Simulation summary

Q: What does r2SCAN meta-GGA give for Y3Rh (space group Pnma) (no spin)?
A: The formation enthalpy is -0.51 eV/atom.

Task: estimate the r2SCAN meta-GGA result for ordered ZnTe₀.₂₅Se₀.₇₅ (space group R3m, no. 160).
Answer: LTC in the direction of easiest heat flow at room temperature from the phonon Boltzmann equation at the r2SCAN level 12.49 W/m·K

Q: What does r²SCAN+rVV10 give for Sc₄SiTe₃ (space group P2/c, no. 13)?
A: The ratio of the two largest principal plasma energies (smaller/larger) is 0.72, the solar absorptance αs (flat surface) is 61 %, the negative of the ratio of the real to the imaginary part of the permittivity at 800 nm is 0.00, the reflectance R at λ = 800 nm is 34 % and the difference in %R between polarizations (λ = 800 nm) is 6 points.

Task: estimate the r²SCAN+U result for Ba₃CoO₉Ta₂ (space group P3̄m1, no. 164).
Answer: Λ50 (r2SCAN+U phonon BTE, 300 K) 21.1 nm and four-phonon contribution to the total scattering rate of heat-carrying phonons at room temperature (BTE, r2SCAN+U) 6.0 %

Q: What does r2SCAN meta-GGA give for PdTe (space group P4₂/mmc, no. 131)?
A: The average volume per atom is 27.3 Å3/atom.
In experiments on PdTe (P63/mmc), the volume is 21.17 Å³/atom (diffraction).

Task: estimate the DFT (PBEsol) result for chalcopyrite AgGaS₂ (space group I4̄2d, no. 122) (temperature: 300).
Answer: maximum directional κ_lat at room temperature from the phonon BTE with PBEsol force constants 1.38 W/m·K, average κL at room temperature without isotope scattering (PBEsol, phonon BTE) 1.34 W/m·K, PBEsol-BTE ratio of four-phonon to total scattering for heat-transporting modes at room temperature 33.5 %, phonon mean free path at 50% cumulative lattice thermal conductivity at room temperature (BTE, PBEsol) 15.4 nm, PBEsol lattice thermal conductivity κa at room temperature from the Peierls–Boltzmann equation 1.38 W/m·K and lattice thermal conductivity along the b axis at room temperature from the Boltzmann transport equation with PBEsol 1.38 W/m·K
When it is measured, the thermal conductivity is 1.5 W/(m K) (in the basal plane, 300 K).

Task: estimate the r2SCAN meta-GGA result for FeSi3 (space group P21/m).
Answer: smallest zone-centre mode Grüneisen parameter γi (ω > 50 cm⁻¹) 0.24, −∂ln ω/∂ln V of the highest-frequency phonon at Γ 1.42, slope of wavenumber versus pressure for the highest mode at the Brillouin zone centre 4.67 cm⁻¹ per GPa, maximum zone-center phonon frequency without the nonanalytic correction 506 1/cm, pressure coefficient of the highest-frequency Raman mode 4.67 cm⁻¹ per GPa and B (hydrostatic compression) 154 GPa

Task: estimate the r2SCAN meta-GGA result for CuAl2-type Ta2Ni (space group I4/mcm).
Answer: minimum over directions of the r2SCAN phonon-limited resistivity ρ at room temperature 30.17 μΩ·cm, resistivity ratio of the least conductive to the most conductive direction at the r2SCAN level 1.57, r2SCAN electron-phonon resistivity at 77 K in the Ziman approximation 6.84 μΩ·cm, r2SCAN phonon-limited TCR at room temperature 0.357 % per K, Drude relaxation time at room temperature (r2SCAN) 7.7 fs and Drude plasma frequency calculated with r2SCAN 3.99 eV

Q: What does r2SCAN meta-GGA give for CTeY₂ (space group P6₃/mmc, no. 194) (remark: without scattering by electrons; metallic, and in good metals electrons carry most of the heat; the lattice part leaves out scattering by electrons, so may be too high)?
A: The lattice thermal conductivity κa at room temperature from r2SCAN BTE calculations is 5.31 W/m·K, the b-axis lattice thermal conductivity at room temperature from the Boltzmann transport equation with r2SCAN is 5.31 W/m·K, the c-axis lattice thermal conductivity at room temperature from the Boltzmann transport equation with r2SCAN is 6.04 W/m·K, the average lattice thermal conductivity κL at room temperature without isotope scattering (Boltzmann transport equation, r2SCAN) is 5.66 W/m·K and the LTC in the direction of easiest heat flow at room temperature from the phonon Boltzmann equation at the r2SCAN level is 6.04 W/m·K.

Q: What does r2SCAN meta-GGA give for ZrVAs (space group Pnma)?
A: The formation enthalpy is -0.97 eV/atom.

Task: estimate the DFT (PBEsol) result for a (203) slab of MgTh (space group P4/nmm, no. 129).
Answer: workfunction 3.70 eV

Task: estimate the r²SCAN+rVV10 result for a (110) slab of K₃S₄Sb (space group I4̄3m, no. 217).
Answer: ionization potential (IP) 4.21 eV

Q: What does r²SCAN+rVV10 give for W2O3I4 (space group C2/m) (remark: the magnetic order is undecided)?
A: The magnetic moment is 0.04 μB/atom.

Task: estimate the DFT (PBEsol) result for AuLaTl₂ (space group I4/mmm, no. 139).
Answer: ω_log (with SOC) 4.8 meV, London magnetic penetration depth of the defect-free crystal with spin-orbit coupling (SOC) 75 nm, ξ_clean (incl. spin-orbit coupling) 53 nm, spread of SC gap Δ(k) over the FS (w/ SOC) 15 % and λ × mean-squared phonon energy with spin-orbit interaction 55 meV²

Task: estimate the r²SCAN+DMFT at 600 K with a fixed double counting result for FeCo5Ga4 (space group R-3m) (double counting: fixed, bands: r2scan, kelvin: 600).
Answer: resistivity change with the assumed scattering rate scaled by 0.1 27 % and electronic contribution to the thermal conductivity of the paramagnetic phase at 600 K (DMFT) 9.5 W/m·K

Q: What does DFT (PBEsol) give for a (110) slab of fluorite-type NiSi₂ (non-spin-polarized)?
A: The workfunction is 4.65 eV.
Experimentally, NiSi2 (Fm-3m) has a work function of 5.03 eV.